Formula, Space group, Method, Formation energy [eV atom⁻¹], experimental value
tetragonal silver bismuth disulfide, "I41/amd, #141", r2SCAN, -0.28, "AgBiS2 (phase not stated): formation enthalpy -0.3073 eV/atom (298 K, EMF)"
monoclinic lithium metagermanate, "P21/c, #14", PBEsol, -2.00, -
tetragonal Au2BaH8, "I4/mmm, #139", r2SCAN, -0.07, -
orthorhombic Br6Ca2Sr, "Pbcn, #60", r²SCAN+rVV10, -2.32, -
orthorhombic BaCaP2Sr, "Cmc21, #36", r²SCANh, -1.32, -
trigonal O6SbTiTm, "P312, #149", r2SCAN, -2.86, -
monoclinic silyl fluoride, "P21/c, #14", revPBE+D3, -0.70, -
orthorhombic AlCoTm, "Cmcm, #63", r2SCAN, -0.40, -
tetragonal As2LiNd, "P4/nmm, #129", PBE, -1.01, -
NaPbP2Se6, R3, r2SCAN, -0.43, -
orthorhombic CuFe4Li3O12, "Immm, #71", r2SCAN, -1.38, -
monoclinic AsNaRh, "P21/c, #14", PBEsol, -0.47, -
orthorhombic hydrogen sulphide, "Pbcm, #57", r²SCAN+D4, -0.17, -
AgCrTiS4, Imma, r2SCAN, -1.06, -
tetragonal AlGaMgS4, "P4122, #91", HSEsol, -1.20, -
monoclinic arsenic(III) selenide, -, r²SCAN+rVV10, -0.14, "formation enthalpy -86.11 kJ/mol (powder, 298.15 K, fluorine combustion calorimetry)"